MACE-MPA-0 (machine-learned potential) gives cubic PdFe4Nb (space group F-43m) a Hill shear modulus of 88.04 GPa, an aggregate Young's modulus Y (VRH) of 228.5 GPa, a C11 of 282.9 GPa, a C12 of 141.1 GPa, a C44 of 101.7 GPa and a Poisson's ratio νH in the Hill approximation of 0.298.
PBEsol gives PtPd2NiGe2 (space group P-4m2) a K0 of 185 GPa.
rMS-RPBEl predicts that Cu2In (space group Fd-3m) (remark: doubtful: the average over energy may be far from the value at the Fermi level itself, and can even change the other way) has a N(E) within ~0.2 eV of EF of 0.232 states/eV per atom.
LDA predicts that half-Heusler ZnLiP has a K0 of 77 GPa.
PBEsol gives tetragonal Li3PO4 (space group I-42m) a K0 of 76 GPa.
MS-B86bl predicts that hexagonal LuO (space group P6_3/mmc) (lattice fixed to that of ScO) has a N(E) within ~0.2 eV of EF of 0.269 states/eV per atom.
HSE06+D3(BJ) predicts that monoclinic PtSnS2Te2 (space group P2/m) has an average volume per atom of 23.8 Å^3/atom.
LDA predicts that tetragonal SnHf2Mg (space group P4/mmm) has a formation energy from the elements of -0.23 eV atom⁻¹.
r2SCAN+rVV10 gives rhombohedral GaAgNiSr (space group R3m) a N(E) within ~0.2 eV of EF of 0.521 states/eV per atom and an average Fermi velocity of 6.072 10⁵ m/s.
LDA gives CaNiLiGa (space group R3m) (remark: doubtful: it includes the strain energy of another functional's geometry) a formation energy from the elements of -0.32 eV atom⁻¹.
HSE06 predicts that ScCo (space group Pm-3m) has an average volume per atom of 16.7 Å^3/atom. As measured, ScCo (Pm-3m) has a volume of 15.55 Å³/atom (diffraction).
r2SCAN+D3(BJ) predicts that AgAuS2 (space group C2/m) (+1% uniaxial strain along [100]) has a N(E) within ~0.2 eV of EF of 0.090 states/eV per atom, an energy difference ΔE with respect to the unstrained lattice of 0.153 meV atom⁻¹ and a tension-positive uniaxial stress of 0.244 GPa.
LDA predicts that tetragonal GaKGeS4 (space group I-4) has a lowest zone-center optical phonon frequency (negative if imaginary) of 72.95 1/cm.
r2SCAN predicts that orthorhombic MoTiCN (space group Pmm2) has a formation energy from the elements of -0.65 eV atom⁻¹.
r2SCAN0 gives rhombohedral ZrS2 (space group R-3m) (+3% (0001) biaxial strain) a computed energy gap of 2.57 eV. As measured, unstrained ZrS2 (P-3m1) has a band gap of 1.82 eV.
PET-OMAD-S (machine-learned potential) gives HgMg3S3Se (space group R3m) a formation energy from the elements of -1.06 eV atom⁻¹.